Computed values

ordered Mg0.5Zn0.5Te in R3m by DFT (r2SCAN) → V/N 31.1 Å^3/atom
N2TiW in P-3m1 by SevenNet-0 (machine-learned potential) → V/N 10.0 Å^3/atom
wurtzite CdTe, -2% biaxial strain in the (0001) plane by DFT (PBE) → V/N 35.4 Å^3/atom [observed: unstrained CdTe (F-43m): volume = 34.01 Å³/atom (diffraction)]
ordered LiIn0.5Al0.5Se2 in I-4 by DFT (PBEsol) → V/N 24.4 Å^3/atom